tetragonal MoRhPt in I4mm; DFT (PBEsol); bulk modulus B_0: 285 GPa
BaPtS in P63/mmc; DFT (r2SCAN); electronic density of states near the Fermi level (within about 0.2 eV): 0.100 states/eV per atom
orthorhombic SrMgSi in Pnma; DFT (PBEsol); V/N: 25 Å³/atom
tetragonal AlIrZn2 in I-4m2; DFT (PBEsol); θ_D^el: 381.5 K
tetragonal CaWO4 in I41/a; r2SCAN+D3(BJ); V/N: 13 Å³/atom; vs measured: volume = 13.03 Å³/atom (diffraction)
tetragonal CsRbK4Te2H2 in I4/mmm, -4.5% uniaxial deformation along [110], cell otherwise fixed; DFT (PBEsol); elastic strain energy: 7.367 meV/atom; uniaxial stress (+ tensile, − compressive): -1.713 GPa
monoclinic Zr3Ti2NbN6 in C2/m; SevenNet-0 (machine-learned potential); V/N: 11 Å³/atom
rhombohedral LaGaO3 in R-3c, +3.6% biaxial strain in the (0001) plane; DFT (PBEsol); static ε_r: 40; vs measured: unstrained LaGaO3 (Pnma): static permittivity = 25 (single crystal)
rhombohedral In6WO12 in R-3, under uniaxial strain of -1.2% in the [0001] direction; DFT (PBEsol); elastic strain energy: 1.101 meV/atom; uniaxial stress (+ tensile, − compressive): -2.388 GPa
monoclinic Mg4GeS2O3 in Cm; DFT (PBEsol); directional harmonic mean hole mass ⟨1/m_h*⟩⁻¹: 0.801 m_0
monoclinic Cs3KAuI2Cl in Pm, same cell size and shape as Cs3RbAuI2Cl; DFT (r2SCAN) (remark: without LO-TO splitting); highest Γ-point phonon frequency: 110 cm⁻¹
TaNb5N6 in P-62m; hybrid DFT (HSE06); electronic density of states near the Fermi level (within about 0.4 eV): 0.144 states/eV per atom
tetragonal perovskite KNbO3, under uniaxial strain of -4.5% in the [001] direction; DFT (r2SCAN); frequency of the lowest Γ-point optical mode (negative values denote imaginary frequencies): -235.4 cm⁻¹
tetragonal LiAcPH in P4/nmm; DFT (PBEsol); θ_D^el: 307.8 K
Hg4STe3 in P3m1; revPBE0; V/N: 34 Å³/atom
trigonal W2Ti2S7Se in P3m1, +3% equibiaxial strain in (0001); GFN1-xTB (tight binding) (remark: doubtful: it relaxed to a cell whose proportions differ from the given one's by over 8%; without LO-TO splitting); highest Γ-point phonon frequency: 414 cm⁻¹
monoclinic Rb2Ag2ThO4 in C2/m; hybrid DFT (HSE06); calculated VBM–CBM gap: 3.4 eV
orthorhombic InBiO4 in Cmmm; DFT-LDA; V/N: 13 Å³/atom
Be2Cd3SeS4 in Cm; PET-MAD-S 1.6 (machine-learned potential); bulk modulus B_0: 67 GPa
rock-salt MgSe, +3.6% [110]/[001] shear strain; DFT (r2SCAN); elastic strain energy: 4.011 meV/atom; shear component of the stress tensor: 1.763 GPa
tetragonal Pb4CdSe5 in I4/m; PET-OMat-S (machine-learned potential); E_form: -0.5 eV atom⁻¹
rhombohedral BN, under uniaxial strain of -1% in the [11-20] direction; rev-vdW-DF2 (remark: without LO-TO splitting); highest Γ-point phonon frequency: 1370 cm⁻¹; vs measured: unstrained BN (rhombohedral, ABC stacking, R3m): highest zone-centre phonon = 1366 cm⁻¹ (powder, Raman spectroscopy)
rhombohedral Pb4SSeTe2 in R-3m; DFT (r2SCAN); E_form: -0.6 eV atom⁻¹
Ti3NbMoAl3 in P4mm; hybrid DFT (HSE06); calculated VBM–CBM gap: 0.0 eV
monoclinic Ta10PdPt in C2/m; DFT (r2SCAN) (remark: doubtful: the cell and its end members may not have kept one structure); enthalpy of mixing ΔH_mix from the Cmmm end members Ta5Pd and Ta5Pt: -1.666 meV/atom
GaSb-I, +2.4% equibiaxial strain in (111); hybrid DFT (HSE06); calculated minimum direct band gap: 0.404 eV; vs measured: unstrained GaSb (zincblende, F-43m): band gap = 0.81 eV (4 K)
monoclinic Cs4Cu4Te3Se in Cm, under uniaxial strain of -4.5% in the [100] direction; DD-r2SCANH; calculated VBM–CBM gap: 3.3 eV
trigonal CoPdAg2In in P3m1, +1.6% equibiaxial strain in (0001); MACE-MPA-0 (machine-learned potential) (remark: without LO-TO splitting); highest Γ-point phonon frequency: 178 cm⁻¹
trigonal CaMg2BiAs in P3m1; DFT (r2SCAN); θ_D^el: 287.3 K
tetragonal SrZrPd2 in P4/mmm; DFT (PBEsol); θ_D^el: 246.0 K
rhombohedral ScAl3 in R-3m; DFT (r2SCAN); electronic density of states near the Fermi level (within about 0.4 eV): 0.313 states/eV per atom; Voigt–Reuss–Hill shear modulus: 81.07 GPa; Young's modulus (Voigt–Reuss–Hill average): 189.2 GPa; elastic tensor component C11: 205.5 GPa; elastic tensor component C12: 42.19 GPa; elastic tensor component C13: 38.78 GPa; vs measured: ScAl3 (L1_2, Pm-3m): shear modulus = 68 GPa (298 K), Young's modulus = 166 GPa (298 K)
monoclinic MnTa2O6 in C2/m, same cell size and shape as MnV2O6; r2SCAN+rVV10; maximum local spin moment: 4.189 Bohr magnetons